Calculated properties

When thorianite (ThO2) is calculated with r²SCAN, the E_f is -4.2 eV per atom. Experiment gives it a formation enthalpy of -4.24 eV/atom (fluorite, 298 K).
We ran revPBE+D3 on tetragonal Zr2Ga (space group I4/mcm) and found that its E_f is -0.5 eV per atom. Measurements on Zr2Ga (I4/mcm) find a formation enthalpy of -160 kJ/mol (give or take 0.022, by direct synthesis calorimetry).
We ran r²SCAN+D4 on tetragonal Na3WO4Cl (space group P4/nmm) and found that its E_f is -2.3 eV per atom.
We ran HSE06+D3 on GdPt2 (space group Fd-3m) and found that its E_f is -1.2 eV per atom. As measured, it has a formation enthalpy of -299.9 kJ/mol (powder, direct synthesis calorimetry).
We ran rVV10 on orthorhombic YAu3 (space group Pmmn) and found that its E_f is -0.7 eV per atom.
When Ti2GeC MAX phase (space group P63/mmc) is calculated with vdW-DF2, the E_f is -0.7 eV per atom.
We ran optB86b-vdW on Ba2HgS5 (space group Pnma) and found that its E_f is -1.3 eV per atom.
When 3R-ZrCl2 is calculated with HSE, the E_f is -1.8 eV per atom. In experiments on ZrCl2 (phase not stated), the formation enthalpy is -502 kJ/mol (298.15 K).
We ran GGA-PBE on cubic Ni2TiAl (space group Fm-3m) and found that its E_f is -0.6 eV per atom.
We ran BLYP on BiCdO2Cl (space group P21/m) (remark: it relaxed far from the starting structure) and found that its E_f is -1.2 eV per atom.
We ran RPBE on rhombohedral ReCl3 (space group R-3m) (remark: it relaxed far from the starting structure) and found that its E_f is -0.7 eV per atom. As measured, it has a formation enthalpy of -264 kJ/mol (298 K).
When orthorhombic CsB3O5 (space group P212121) is calculated with r²SCAN0, the E_f is -2.6 eV per atom.
When rhombohedral Zn2SiO4 (space group R-3) is calculated with PET-OMATPES (a learned potential that was trained on r²SCAN), at its own relaxed structure and not DFT's, the E_f is -2.2 eV per atom. Experimentally, it has a formation enthalpy of -1643 kJ/mol (298 K, Kubaschewski's thermochemical tables).
When monoclinic CaTe2O5 (space group P21/c) is calculated with BLYP, the E_f is -1.7 eV per atom.
We ran B3LYP on PtS (space group P42/mmc) and found that its E_f is -0.6 eV per atom. In experiments on it, the formation enthalpy is -0.423 eV/atom (cooperite).
When Heusler Rh2MnGe (space group Fm-3m) is calculated with optB88-vdW, the E_f is -0.4 eV per atom.
We ran r²SCANh on MnAl2O4 spinel (space group Fd-3m) and found that its E_f is -3.0 eV per atom. As measured, it has a formation enthalpy of -501.4 kcal/mol (spinel, 298 K).
We ran GGA-PBE on pyrochlore La2Hf2O7 (space group Fd-3m) and found that its E_f is -3.5 eV per atom.
We ran r²SCAN+D4 on hexagonal YAlO3 and found that its E_f is -3.6 eV per atom. Experimentally, YAlO3 (perovskite, Pnma) has a formation enthalpy of -1813.4 kJ/mol (298 K).
When NaCl is calculated with PET-MAD (a learned potential that was trained on r²SCAN), at its own relaxed structure and not DFT's, the E_f is -2.1 eV per atom. In the lab, it shows a formation enthalpy of -411 kJ/mol (298 K, thermochemical table).
We ran vdW-DF2 on C14 ScMn2 (space group P63/mmc) and found that its E_f is -0.2 eV per atom.
When orthorhombic Ba2YInSe5 (space group Cmc21) is calculated with GGA-PBEsol, the E_f is -1.7 eV per atom.
We ran BLYP on cubic YbCd6 (space group I23) and found that its E_f is -0.2 eV per atom.
We ran BEEF-vdW, with its ensemble's spread on cubic BaTiO3 (space group Pm-3m) and found that its E_f is -3.1 eV per atom. Experimentally, BaTiO3 (P4mm) has a formation enthalpy of -1660 kJ/mol, or -3.441 eV/atom (298 K, Barin's thermochemical tables).
When orthorhombic Sr(OH)2 (space group Pnma) is calculated with revPBE (remark: it relaxed far from the starting structure), the E_f is -1.7 eV per atom. Experiment gives it a formation enthalpy of -969 kJ/mol.
When Y2C electride (space group R-3m) is calculated with vdW-DF-cx, the E_f is -0.4 eV per atom.
When rhombohedral AgTaO3 (space group R3c) is calculated with r²SCANh, the E_f is -2.3 eV per atom.
When σ-Ta2Al (space group P42/mnm) is calculated with DFT-LDA, the E_f is -0.2 eV per atom. Experiment gives Ta2Al (P42/mnm) a formation enthalpy of -34.2 kJ/mol (298 K, Knudsen effusion mass spectrometry).
When K3GdF6 (space group P21/c) is calculated with optB88-vdW, the E_f is -3.5 eV per atom.
We ran HSE06+D3 on cubic PrPt2 (space group Fd-3m) and found that its E_f is -1.2 eV per atom.
We ran r²SCAN on orthorhombic GeS2 (space group Fdd2) and found that its E_f is -0.4 eV per atom. Measurements on GeS2 (P21/c) find a formation enthalpy of -125 kJ/mol (at 298 K, by fluorine bomb calorimetry).
We ran RPBE on klockmannite CuSe and found that its E_f is -0.1 eV per atom. In experiments on it, the formation enthalpy is -39.5 kJ/mol, or -0.205 eV/atom (298 K).